Relaxed structures from a DFT study of interstitial P in ZrSiO4 (I41/amd)

They can include metastable forms and reference structures, such as a clean host or a free molecule. Learned potentials proposed many of the starting structures, and made any amorphous part.

A periodic cell (O64PSi16Zr16, charge -5), relaxed in r2SCAN with forces of up to 0.21 eV/Å left:
97
Lattice="6.6226 -6.6226 5.988 6.6226 6.6226 5.988 -6.6226 -6.6226 5.988" pbc="T T T"
O -1.223 -1.637 2.704
O 1.237 -2.013 2.758
Zr 3.268 1.613 3.613
Si 0.02 -1.698 3.747
O 3.33 -2.853 4.168
O 3.317 -0.418 4.226
O 0.072 -0.454 4.8
O -0.077 -2.877 4.873
Zr -0.006 -4.967 5.244
Si 3.323 -1.667 5.241
O 4.444 -4.762 5.525
O -4.407 -4.62 5.459
O -2.065 -4.996 5.6
O 2.067 -4.946 5.675
O 2.068 1.632 5.735
O 4.548 1.611 5.711
O 2.099 -1.69 6.319
O 4.536 -1.651 6.328
Si -3.292 -5.103 6.734
Si 3.343 -4.959 6.699
Zr -0.004 -1.655 6.732
Zr 6.631 -1.698 6.735
Si 3.317 1.635 6.739
Zr 6.669 5.186 6.785
O 5.737 -6.028 7.04
O 6.594 2.866 7.139
O 0.1 -6.181 7.189
O -0.046 -3.752 7.173
O 6.619 -3.74 7.22
O 6.657 0.41 7.186
P -4.965 -6.262 7.485
O -3.307 -3.737 7.747
O 3.212 -6.18 7.777
O 3.354 -3.752 7.796
O 3.323 0.409 7.812
O 3.321 2.871 7.8
O -2.423 -6.026 7.927
Zr 3.342 -8.263 8.204
Zr -3.353 -8.067 8.184
Si 6.604 -5.107 8.234
Zr 3.314 -1.657 8.236
Si 6.629 1.669 8.218
Si -0.035 -4.961 8.269
O -1.224 -1.65 8.641
O 1.212 -1.69 8.648
O -1.187 -8.302 8.659
O 1.247 -8.302 8.681
O 7.837 -1.658 8.68
O 5.403 -1.625 8.669
O 1.245 -4.949 9.29
O 5.407 1.656 9.284
O 7.834 1.661 9.31
O 5.375 -4.998 9.367
O -1.133 -4.763 9.444
O 7.717 -4.621 9.51
Si 0.012 -8.281 9.743
Zr 3.318 -4.967 9.725
Si -0.011 -1.666 9.728
Si 6.614 -1.643 9.747
Zr 3.297 1.701 9.735
Zr 9.948 1.724 9.704
O 3.41 -9.425 10.086
O 3.389 -2.876 10.094
O 9.931 -2.858 10.125
O 3.294 -7.031 10.161
O 3.241 -0.454 10.168
O 9.929 -0.42 10.165
O -0.002 -0.417 10.741
O 0.001 -9.481 10.829
O 0.007 -7.041 10.792
O -0.017 -2.854 10.799
O 6.64 -0.409 10.795
O 6.524 -2.802 10.87
Si 3.32 -8.265 11.209
Zr -0.013 -4.897 11.249
Zr 6.631 -4.924 11.225
Si 3.292 -1.698 11.221
Si 9.924 -1.66 11.213
Zr 0.045 -11.631 11.353
O 2.099 -4.962 11.646
O 4.525 -4.964 11.672
O 2.076 -2.013 12.211
O 2.097 -8.281 12.275
O 4.532 -8.248 12.286
O 8.689 -1.681 12.275
O 11.123 -1.681 12.298
O 4.536 -1.635 12.264
Si 3.305 -4.954 12.739
Zr 6.593 -1.641 12.754
O 6.611 -6.214 13.145
O 6.613 -3.75 13.157
O 3.275 -6.212 13.77
O 3.34 -3.755 13.817
Zr 3.306 -8.318 14.218
Si 6.615 -4.987 14.216
O 5.386 -5.01 15.247
O 7.865 -4.989 15.22

A periodic cell (O64PSi16Zr16, charge -4, atomic moments summing to 0.6 μB), relaxed in r2SCAN with forces of up to 0.20 eV/Å left:
97
Lattice="6.6226 -6.6226 5.988 6.6226 6.6226 5.988 -6.6226 -6.6226 5.988" pbc="T T T"
P 1.658 0.318 1.499
O 1.216 -2.028 2.748
O -1.211 -1.624 2.686
Zr 3.288 1.635 3.64
Si 0.01 -1.714 3.751
O 3.329 -2.838 4.15
O 3.297 -0.417 4.209
O 0.074 -0.458 4.788
O -0.091 -2.885 4.877
Zr -0.016 -4.97 5.249
Si 3.317 -1.658 5.24
O 4.446 -4.771 5.531
O -4.414 -4.612 5.472
O -2.082 -5.002 5.606
O 2.067 -4.944 5.67
O 2.072 1.633 5.722
O 4.538 1.614 5.694
O 2.096 -1.691 6.317
O 4.534 -1.643 6.319
Si -3.31 -5.073 6.743
Si 3.337 -4.958 6.701
Zr -0.006 -1.655 6.731
Zr 6.633 -1.688 6.735
Si 3.315 1.637 6.74
Zr 6.655 5.11 6.752
O 5.776 -6.043 7.06
O 6.579 2.865 7.138
O 0.093 -6.18 7.189
O -0.043 -3.749 7.173
O 6.627 -3.735 7.201
O 6.652 0.417 7.179
O 3.219 -6.18 7.778
O 3.354 -3.75 7.795
O -3.315 -3.734 7.767
O 3.32 0.411 7.812
O 3.32 2.873 7.799
O -2.461 -6.042 7.907
Zr 3.339 -8.264 8.206
Zr -3.342 -8.137 8.214
Si 6.622 -5.073 8.225
Zr 3.316 -1.658 8.236
Si 6.625 1.667 8.222
Si -0.026 -4.958 8.267
O -1.222 -1.642 8.649
O -1.186 -8.3 8.659
O 1.247 -8.295 8.678
O 1.215 -1.691 8.65
O 7.838 -1.653 8.681
O 5.404 -1.623 8.662
O 1.246 -4.945 9.296
O 5.406 1.656 9.289
O 7.834 1.663 9.307
O 5.393 -5.002 9.362
O -1.134 -4.771 9.437
O 7.724 -4.609 9.497
Si 0.015 -8.277 9.74
Zr 3.329 -4.97 9.719
Si -0.005 -1.656 9.728
Si 6.611 -1.641 9.746
Zr 3.301 1.7 9.742
Zr 9.942 1.713 9.707
O 3.417 -9.423 10.085
O 3.403 -2.884 10.091
O 9.937 -2.855 10.132
O 3.3 -7.03 10.159
O 3.238 -0.458 10.18
O 9.928 -0.418 10.164
O -0.003 -9.478 10.823
O 0.007 -7.04 10.793
O -0.017 -2.838 10.817
O 0.018 -0.416 10.758
O 6.635 -0.407 10.798
O 6.516 -2.8 10.871
Si 3.323 -8.264 11.21
Zr -0.007 -4.908 11.246
Zr 6.629 -4.924 11.216
Si 3.301 -1.714 11.217
Si 9.92 -1.655 11.216
Zr 0.024 -11.61 11.327
O 2.099 -4.96 11.649
O 4.527 -4.966 11.667
O 2.096 -2.028 12.221
O 2.096 -8.276 12.274
O 4.531 -8.246 12.293
O 8.688 -1.674 12.278
O 11.121 -1.68 12.298
O 4.524 -1.622 12.281
Si 3.309 -4.955 12.735
Zr 6.595 -1.641 12.75
O 6.614 -6.211 13.144
O 6.615 -3.748 13.157
O 3.281 -6.205 13.777
O 3.354 -3.757 13.819
Zr 3.303 -8.309 14.219
Si 6.619 -4.984 14.215
O 7.861 -4.988 15.234
O 5.397 -5.007 15.263

A periodic cell (O64PSi16Zr16, charge +1), relaxed in r2SCAN with forces of up to 0.25 eV/Å left:
97
Lattice="6.6226 -6.6226 5.988 6.6226 6.6226 5.988 -6.6226 -6.6226 5.988" pbc="T T T"
P 1.21 0.131 1.445
O 1.215 -1.292 2.641
O -1.206 -1.79 2.65
Si -0.046 -1.59 3.744
Zr 3.311 1.665 3.802
O 3.275 -2.879 4.14
O 3.336 -0.449 4.134
O 0.125 -2.836 4.755
O -0.077 -0.387 4.81
Zr 0.019 -4.946 5.218
Si 3.312 -1.656 5.225
O 4.499 -4.954 5.617
O -2.075 -4.948 5.642
O -4.54 -4.965 5.683
O 2.085 -4.991 5.652
O 2.107 1.604 5.701
O 4.542 1.644 5.673
O 4.538 -1.683 6.289
O 2.098 -1.63 6.3
Zr 6.54 4.849 6.61
Si 3.304 -4.989 6.726
Si -3.268 -4.946 6.714
Zr 6.623 -1.663 6.741
Zr 0.008 -1.634 6.73
Si 3.328 1.622 6.758
O -0.009 -6.169 7.146
O 6.6 -3.77 7.125
O -0.005 -3.73 7.141
O 6.66 2.833 7.139
O 6.614 0.409 7.157
O 6.062 -6.226 7.29
O -3.307 -6.267 7.729
O 3.303 -6.208 7.799
O -3.297 -3.796 7.834
O 3.308 -3.765 7.782
O 3.349 0.407 7.838
O 3.304 2.845 7.821
Zr -3.18 -8.421 8.218
Zr 3.316 -8.308 8.23
Si -0.008 -4.95 8.219
Zr 3.316 -1.691 8.235
Si 6.621 1.628 8.224
Si 6.625 -4.88 8.313
O 1.224 -1.653 8.644
O -1.228 -1.638 8.632
O -1.183 -8.281 8.656
O 1.243 -8.262 8.655
O 7.838 -1.682 8.659
O 5.406 -1.649 8.652
O -1.235 -4.989 9.287
O 1.212 -4.964 9.292
O 7.846 1.646 9.287
O 5.406 1.661 9.297
O 5.399 -4.862 9.378
O 7.802 -4.709 9.482
Si 0.038 -8.271 9.727
Zr 3.318 -4.996 9.72
Si -0.007 -1.645 9.693
Si 6.618 -1.634 9.733
Zr 3.315 1.616 9.725
Zr 9.914 1.605 9.725
O 3.285 -9.537 10.149
O 3.348 -7.095 10.146
O 3.365 -2.916 10.1
O 9.936 -2.891 10.149
O 9.922 -0.459 10.149
O 3.27 -0.478 10.22
O -0.037 -2.894 10.74
O 0.008 -9.502 10.779
O 0.015 -7.067 10.803
O -0.018 -0.439 10.791
O 6.637 -0.394 10.781
O 6.587 -2.81 10.851
Zr -0.07 -11.544 11.158
Si 3.314 -8.317 11.218
Zr 0.013 -4.995 11.201
Si 3.337 -1.757 11.231
Si 9.901 -1.677 11.214
Zr 6.606 -4.899 11.274
O 2.088 -5.016 11.643
O 4.519 -4.982 11.667
O 2.094 -8.311 12.294
O 4.539 -8.342 12.281
O 2.18 -2.03 12.325
O 4.57 -1.687 12.299
O 8.696 -1.666 12.29
O 11.103 -1.72 12.288
Si 3.3 -5.025 12.72
Zr 6.644 -1.623 12.71
O 6.623 -6.183 13.159
O 6.634 -3.728 13.171
O 3.295 -6.243 13.788
O 3.345 -3.834 13.835
Zr 3.309 -8.309 14.211
Si 6.63 -4.964 14.219
O 5.399 -4.959 15.286
O 7.835 -4.975 15.305

A periodic cell (O64PSi16Zr16, atomic moments summing to 0.7 μB), relaxed in r2SCAN with forces of up to 0.37 eV/Å left:
97
Lattice="6.6226 -6.6226 5.988 6.6226 6.6226 5.988 -6.6226 -6.6226 5.988" pbc="T T T"
O -1.193 -1.666 2.727
O 1.235 -1.654 2.685
Zr 3.258 1.544 3.675
Si 0.029 -1.656 3.778
O 3.289 -0.486 4.14
O 3.333 -2.881 4.181
P 4.243 3.639 4.417
O 0.031 -2.874 4.846
O 0.01 -0.435 4.842
Zr 0.015 -4.958 5.237
Si 3.307 -1.664 5.252
O -2.072 -5 5.634
O -4.52 -4.929 5.647
O 4.534 -4.965 5.695
O 2.098 -4.917 5.672
O 2.12 1.644 5.656
O 4.586 1.417 5.752
O 2.09 -1.647 6.319
O 4.528 -1.621 6.315
Si -3.29 -4.971 6.702
Zr -0.002 -1.641 6.747
Zr 6.603 -1.632 6.732
Si 3.326 1.641 6.744
Si 3.304 -4.916 6.76
Zr 6.647 5.019 6.795
O 0.075 -6.188 7.13
O 6.67 0.466 7.149
O 6.594 2.907 7.138
O 6.669 -6.152 7.155
O -0.05 -3.747 7.201
O 6.63 -3.717 7.187
O -3.338 -6.212 7.754
O -3.236 -3.757 7.761
O 3.328 -3.686 7.811
O 3.377 2.917 7.757
O 3.216 -6.098 7.88
O 3.252 0.46 7.858
Zr -3.289 -8.29 8.223
Si 0.011 -5.001 8.236
Si 6.602 -4.954 8.237
Zr 3.311 -1.625 8.246
Si 6.629 1.69 8.218
Zr 3.328 -8.217 8.3
O -1.192 -1.489 8.621
O 7.765 -1.51 8.57
O -1.208 -8.268 8.653
O 1.229 -8.294 8.667
O 1.235 -1.664 8.669
O 5.375 -1.629 8.672
O -1.182 -5.221 9.296
O 7.794 -5.06 9.315
O 5.378 -4.952 9.298
O 1.219 -4.908 9.324
O 5.411 1.657 9.289
O 7.848 1.712 9.293
Si 0.008 -8.29 9.728
Zr 3.305 -4.924 9.742
Si 0.017 -1.579 9.715
Si 6.619 -1.626 9.717
Zr 3.319 1.672 9.72
Zr 9.939 1.696 9.719
O 9.24 -2.91 9.926
O 9.853 -0.352 10.15
O 3.332 -9.488 10.155
O 3.302 -7.038 10.181
O 3.317 -2.849 10.163
O 3.299 -0.414 10.174
O -0.03 -9.502 10.803
O 0.064 -7.088 10.819
O 6.618 -2.858 10.779
O -0.115 -2.841 10.776
O 0.049 -0.406 10.819
O 6.65 -0.423 10.803
Zr 0.01 -11.564 11.237
Si 3.321 -8.275 11.231
Zr 0.009 -5.03 11.217
Zr 6.639 -4.959 11.23
Si 3.319 -1.636 11.237
Si 10.04 -1.355 11.394
O 4.544 -4.953 11.654
O 2.094 -4.931 11.655
O 2.09 -8.304 12.289
O 4.534 -8.265 12.299
O 2.091 -1.672 12.3
O 4.546 -1.639 12.299
O 8.77 -1.571 12.359
O 11.195 -1.17 12.523
Si 3.322 -4.954 12.717
Zr 6.647 -1.646 12.712
O 6.658 -6.16 13.142
O 6.637 -3.725 13.141
O 3.294 -6.17 13.783
O 3.33 -3.735 13.791
Zr 3.226 -8.256 14.178
Si 6.633 -4.945 14.217
O 5.41 -4.961 15.289
O 7.846 -4.92 15.294

A periodic cell (O64PSi16Zr16, atomic moments summing to 0.7 μB), relaxed in r2SCAN with forces of up to 0.23 eV/Å left:
97
Lattice="6.6226 -6.6226 5.988 6.6226 6.6226 5.988 -6.6226 -6.6226 5.988" pbc="T T T"
O 1.256 -1.799 2.638
O -1.346 -2.257 3.046
Zr 3.328 1.647 3.732
Si 0.124 -1.709 3.807
O 3.356 -2.886 4.165
O 3.297 -0.451 4.155
O 0.215 -2.902 4.911
O 0.182 -0.488 4.925
Zr 0.012 -4.967 5.232
Si 3.342 -1.665 5.236
O -4.512 -4.996 5.634
O 2.099 -4.933 5.595
O 4.542 -5.005 5.713
O -2.079 -4.942 5.652
O 2.098 1.644 5.659
O 4.531 1.65 5.654
O 2.156 -1.663 6.344
O 4.575 -1.641 6.29
Zr 6.721 4.957 6.627
Si -3.305 -4.975 6.718
Si 3.262 -4.95 6.721
Zr 6.646 -1.6 6.724
Si 3.315 1.632 6.728
Zr 0.047 -1.667 6.753
O 6.787 -6.057 7.079
O 6.697 -3.654 7.126
O 6.622 0.465 7.149
O 6.634 2.885 7.119
O -0.005 -6.186 7.15
O 0.007 -3.756 7.176
O -3.304 -6.196 7.792
O 3.01 -6.126 7.791
O -3.328 -3.755 7.789
O 3.31 -3.724 7.788
O 3.338 0.419 7.798
O 3.278 2.834 7.808
Zr -3.29 -8.295 8.216
Zr 3.217 -8.338 8.211
Si -0.01 -4.976 8.23
Si 6.714 -4.85 8.193
Zr 3.347 -1.65 8.217
Si 6.632 1.685 8.22
O 1.173 -8.234 8.62
P 5.364 -7.181 8.573
O -1.209 -1.649 8.638
O 5.433 -1.64 8.646
O -1.234 -8.27 8.653
O 1.246 -1.641 8.653
O 7.871 -1.632 8.665
O 5.415 -4.88 9.199
O -1.232 -4.987 9.295
O 1.184 -4.932 9.332
O 7.859 -4.935 9.32
O 5.422 1.66 9.304
O 7.865 1.664 9.267
Si -0.016 -8.255 9.719
Zr 3.25 -4.954 9.7
Si 6.647 -1.652 9.725
Si 0.012 -1.642 9.699
Zr 9.942 1.648 9.714
Zr 3.314 1.659 9.722
O 3.337 -2.88 10.137
O 9.952 -2.889 10.122
O 3.354 -0.434 10.139
O 3.095 -9.527 10.183
O 3.28 -7.063 10.163
O 9.969 -0.446 10.157
O 0.013 -9.473 10.781
O 0.005 -7.034 10.786
O 0.011 -2.873 10.757
O 6.628 -2.885 10.782
O 0.013 -0.433 10.784
O 6.645 -0.438 10.801
Zr 0.021 -11.544 11.192
Si 3.287 -8.3 11.222
Zr -0.005 -4.954 11.221
Zr 6.644 -4.973 11.245
Si 3.362 -1.655 11.198
Si 9.963 -1.684 11.211
O 2.103 -4.961 11.641
O 4.546 -4.996 11.6
O 4.554 -8.335 12.24
O 2.103 -8.223 12.328
O 4.565 -1.663 12.279
O 8.72 -1.701 12.261
O 11.178 -1.743 12.283
O 2.141 -1.648 12.265
Si 3.341 -4.979 12.697
Zr 6.632 -1.65 12.703
O 6.627 -3.745 13.139
O 6.604 -6.179 13.157
O 3.351 -6.191 13.779
O 3.355 -3.754 13.764
Zr 3.331 -8.282 14.202
Si 6.619 -4.96 14.218
O 7.842 -4.981 15.281
O 5.407 -4.942 15.301

A periodic cell (O64PSi16Zr16, charge -4, atomic moments summing to 0.7 μB), relaxed in r2SCAN with forces of up to 0.19 eV/Å left:
97
Lattice="6.6226 -6.6226 5.988 6.6226 6.6226 5.988 -6.6226 -6.6226 5.988" pbc="T T T"
O -1.262 -1.673 2.704
O 1.169 -1.687 2.684
Zr 3.354 1.621 3.637
Si -0.03 -1.653 3.765
O 3.282 -2.851 4.171
O 3.279 -0.427 4.232
O -0.006 -2.857 4.846
O -0.015 -0.421 4.821
Zr 0.005 -4.98 5.318
Si 3.29 -1.666 5.259
O -2.181 -4.686 5.501
O -4.522 -5.008 5.618
O 2.191 -4.783 5.553
O 4.571 -4.942 5.685
O 2.072 1.609 5.726
O 4.546 1.62 5.733
O 2.079 -1.662 6.344
O 4.518 -1.697 6.328
Si 3.308 -4.958 6.716
Zr 6.619 -1.659 6.748
Si -3.299 -5.089 6.771
Zr -0.018 -1.682 6.754
Si 3.304 1.631 6.755
Zr 6.638 4.984 6.777
O 0.792 -6.04 7.043
O 6.522 -6.183 7.202
O 6.681 -3.754 7.189
O -0.017 -3.743 7.199
O 6.633 0.41 7.176
O 6.632 2.87 7.181
P -1.707 -6.314 7.652
O 3.387 -6.186 7.787
O 3.281 -3.755 7.812
O -3.321 -3.727 7.768
O 3.305 0.407 7.831
O 3.305 2.869 7.815
O -4.191 -6.05 7.905
Zr 3.272 -8.273 8.219
Zr -3.309 -8.159 8.233
Si -0.002 -5.063 8.242
Si 6.626 1.638 8.241
Si 6.662 -4.963 8.283
Zr 3.299 -1.662 8.252
O 1.199 -8.231 8.693
O -1.223 -1.655 8.698
O 5.399 -1.701 8.662
O 1.21 -1.634 8.678
O 7.833 -1.635 8.671
O -1.223 -8.678 8.757
O 5.384 -4.951 9.309
O 5.384 1.643 9.259
O 7.841 1.619 9.304
O 1.236 -5.016 9.364
O 7.765 -4.771 9.459
O -1.086 -4.546 9.517
Zr 3.303 -4.978 9.733
Si 6.613 -1.656 9.746
Zr 9.939 1.703 9.722
Si -0.023 -8.339 9.759
Si 0.004 -1.644 9.762
Zr 3.323 1.685 9.759
O 3.211 -9.44 10.113
O 3.213 -2.895 10.109
O 9.92 -2.86 10.146
O 3.317 -7.04 10.169
O 3.368 -0.47 10.19
O 9.934 -0.42 10.184
O -0.095 -7.078 10.791
O 6.628 -2.835 10.837
O -0.018 -0.407 10.811
O 6.567 -0.412 10.773
O 0.096 -9.508 10.884
O 0.113 -2.794 10.896
Si 3.292 -8.269 11.227
Zr -0.013 -4.92 11.224
Si 3.308 -1.721 11.233
Si 9.934 -1.662 11.232
Zr 0.033 -11.594 11.256
Zr 6.635 -4.909 11.269
O 2.092 -4.977 11.679
O 4.521 -4.967 11.664
O 4.514 -2.01 12.239
O 4.519 -8.281 12.291
O 2.083 -8.239 12.309
O 8.733 -1.676 12.314
O 11.169 -1.684 12.292
O 2.088 -1.636 12.3
Si 3.31 -4.966 12.748
Zr 6.563 -1.512 12.756
O 6.659 -3.759 13.143
O 6.59 -6.212 13.187
O 3.335 -6.21 13.797
O 3.258 -3.767 13.832
Zr 3.31 -8.318 14.239
Si 6.62 -4.958 14.223
O 5.414 -4.964 15.312
O 7.839 -4.968 15.292

A periodic cell (O64PSi16Zr16, charge -3), relaxed in r2SCAN with forces of up to 0.14 eV/Å left:
97
Lattice="6.6226 -6.6226 5.988 6.6226 6.6226 5.988 -6.6226 -6.6226 5.988" pbc="T T T"
P 1.661 0.246 1.513
O 1.205 -2.059 2.746
O -1.205 -1.615 2.678
Zr 3.32 1.655 3.691
Si 0.006 -1.727 3.754
O 3.329 -2.829 4.145
O 3.285 -0.406 4.194
O 0.08 -0.462 4.782
O -0.105 -2.89 4.884
Si 3.312 -1.645 5.238
Zr -0.032 -4.973 5.259
O 4.446 -4.781 5.531
O -4.442 -4.621 5.488
O -2.112 -5.006 5.618
O 2.063 -4.944 5.665
O 2.078 1.639 5.705
O 4.522 1.631 5.668
O 2.092 -1.686 6.313
O 4.534 -1.632 6.309
Si 3.328 -4.954 6.7
Zr -0.007 -1.651 6.736
Zr 6.632 -1.676 6.733
Si 3.311 1.644 6.741
Si -3.341 -5.052 6.759
Zr 6.649 5.054 6.751
O 5.826 -6.032 7.049
O 6.559 2.856 7.136
O 0.078 -6.177 7.191
O -0.047 -3.745 7.179
O 6.65 -3.733 7.172
O 6.642 0.423 7.173
O 3.237 -6.178 7.775
O -3.337 -3.733 7.794
O 3.355 -3.746 7.789
O 3.32 0.418 7.81
O 3.318 2.876 7.8
O -2.504 -6.034 7.911
Zr 3.337 -8.262 8.211
Zr -3.332 -8.195 8.218
Si 6.651 -5.049 8.21
Zr 3.317 -1.654 8.232
Si 6.616 1.663 8.228
Si -0.019 -4.954 8.267
O -1.187 -8.293 8.656
O 1.249 -8.289 8.676
O 1.22 -1.685 8.654
O -1.22 -1.628 8.662
O 5.408 -1.624 8.653
O 7.84 -1.649 8.682
O 5.422 -5.008 9.348
O 1.247 -4.944 9.301
O 5.4 1.653 9.299
O 7.829 1.661 9.306
O -1.137 -4.781 9.436
O 7.747 -4.608 9.483
Si 0.016 -8.271 9.734
Zr 3.342 -4.973 9.709
Si 0.002 -1.642 9.733
Si 6.611 -1.639 9.744
Zr 9.923 1.705 9.706
Zr 3.298 1.696 9.751
O 3.415 -9.427 10.09
O 3.417 -2.89 10.084
O 9.949 -2.862 10.145
O 3.307 -7.03 10.157
O 3.234 -0.463 10.185
O 9.929 -0.42 10.164
O -0.014 -9.483 10.808
O 0.007 -7.041 10.793
O -0.016 -2.827 10.824
O 0.036 -0.402 10.777
O 6.628 -0.406 10.799
O 6.516 -2.802 10.867
Si 3.324 -8.263 11.212
Zr 0.008 -4.914 11.246
Zr 6.63 -4.926 11.208
Si 3.306 -1.727 11.214
Si 9.922 -1.652 11.222
Zr -0.014 -11.584 11.27
O 2.103 -4.962 11.65
O 4.531 -4.969 11.657
O 2.107 -2.055 12.223
O 2.094 -8.274 12.274
O 4.527 -8.249 12.302
O 8.688 -1.67 12.28
O 11.125 -1.672 12.3
O 4.519 -1.616 12.289
Si 3.317 -4.961 12.729
Zr 6.598 -1.638 12.745
O 6.613 -6.203 13.146
O 6.617 -3.744 13.156
O 3.289 -6.201 13.782
O 3.372 -3.768 13.821
Zr 3.304 -8.298 14.221
Si 6.621 -4.977 14.213
O 7.853 -4.981 15.249
O 5.412 -4.989 15.288

A periodic cell (O64PSi16Zr16, charge +5), relaxed in r2SCAN with forces of up to 0.10 eV/Å left:
97
Lattice="6.6226 -6.6226 5.988 6.6226 6.6226 5.988 -6.6226 -6.6226 5.988" pbc="T T T"
O -1.234 -1.678 2.611
O 1.194 -1.638 2.628
Si -0.024 -1.704 3.702
Zr 3.5 1.382 3.844
O 3.261 -2.955 4.141
O 3.322 -0.56 4.175
O -0.005 -2.914 4.782
O 0.007 -0.484 4.792
Si 3.298 -1.788 5.249
Zr -0.035 -4.967 5.256
O 2.087 -5.025 5.644
O 2.098 1.541 5.627
O -4.635 -5.01 5.663
O 4.563 -4.969 5.659
O 4.541 1.592 5.682
O -2.166 -4.839 5.752
O 4.528 -1.756 6.298
O 2.086 -1.718 6.311
Si -3.435 -4.968 6.745
Si 3.313 -5.012 6.712
Zr 0.04 -1.718 6.702
Zr 6.569 -1.555 6.657
Si 3.288 1.601 6.747
Zr 6.588 4.87 6.706
O 6.587 -6.123 7.149
O 0.032 -3.76 7.139
O 6.649 0.432 7.147
O -0.053 -6.187 7.187
O 6.618 2.845 7.166
O 6.862 -3.707 7.669
O -3.284 -6.162 7.839
O 3.309 -6.242 7.768
O 3.337 -3.8 7.804
O 3.295 0.388 7.813
O 3.275 2.831 7.794
Zr -3.347 -8.334 8.193
Zr 3.287 -8.327 8.205
Si 0.009 -4.955 8.225
Zr 3.275 -1.681 8.24
P 6.565 -5.123 8.252
Si 6.603 1.635 8.252
O -1.225 -1.77 8.648
O 1.205 -1.664 8.643
O 7.888 -1.662 8.645
O 5.404 -1.535 8.585
O -1.247 -8.34 8.689
O 1.185 -8.317 8.684
Si 8.151 -3.326 9.012
O 5.445 -5.177 9.24
O 7.847 -5.088 9.242
O 1.207 -4.997 9.306
O -1.217 -4.889 9.297
O 5.388 1.611 9.331
O 7.824 1.567 9.313
Zr 3.246 -4.999 9.672
Si 0.005 -1.703 9.721
Si 6.53 -1.548 9.696
Zr 3.297 1.639 9.724
Zr 9.894 1.637 9.732
Si -0.026 -8.331 9.762
O 3.273 -9.516 10.123
O 3.313 -7.066 10.115
O 9.514 -3.003 10.087
O 3.337 -2.889 10.123
O 9.95 -0.531 10.087
O 3.318 -0.438 10.168
O 6.905 -3.07 10.267
O -0.063 -7.066 10.789
O 0.027 -2.914 10.8
O -0.053 -0.482 10.79
O -0.007 -9.523 10.885
O 6.56 -0.518 10.883
Zr -0.032 -11.663 11.048
Si 3.286 -8.288 11.174
Zr 0.044 -4.964 11.239
Si 3.309 -1.675 11.215
Si 9.82 -1.716 11.193
Zr 6.596 -5.116 11.299
O 2.097 -4.966 11.615
O 4.54 -4.931 11.585
O 4.534 -8.291 12.248
O 11.092 -1.827 12.188
O 2.088 -8.238 12.281
O 2.079 -1.658 12.286
O 4.546 -1.735 12.281
O 8.626 -1.679 12.28
Si 3.322 -4.902 12.662
Zr 6.59 -1.608 12.849
O 6.621 -3.771 13.034
O 6.569 -6.223 13.134
O 3.348 -6.129 13.738
O 3.279 -3.742 13.776
O 2.859 -10.334 13.87
Zr 3.474 -8.076 14.07
Si 6.602 -4.958 14.158
O 5.381 -4.956 15.231
O 7.809 -4.972 15.24
